Computed values

Bi2HgSe2Cl4 [Pnnm] by PBEsol (remark: without LO-TO splitting) -> ω_max(Γ) 247 cm^-1
LaIBr2 [P2_1/m] by r2SCAN+rVV10 (remark: without LO-TO splitting) -> ω_max(Γ) 153 cm^-1
LiZrPdTl [F-43m] by r2SCAN+rVV10 (remark: without LO-TO splitting) -> ω_max(Γ) 365 cm^-1
thallium hafnium chloride [Fm-3m] by r2SCAN+rVV10 (remark: without LO-TO splitting) -> ω_max(Γ) 346 cm^-1
CsLaZnTe3 [Cmcm] by r2SCAN+rVV10 (remark: without LO-TO splitting) -> ω_max(Γ) 185 cm^-1
CaC2-type barium carbide by HSE06 (remark: without LO-TO splitting) -> ω_max(Γ) 1923 cm^-1 [expt.: highest zone-centre phonon = 1831 cm⁻¹ (powder, Raman)]
TaO(AsO4) [P2_12_12_1] by r2SCAN (remark: without LO-TO splitting) -> ω_max(Γ) 1064 cm^-1
Pr4O5Se [Cm] by r2SCAN (remark: without LO-TO splitting) -> ω_max(Γ) 512 cm^-1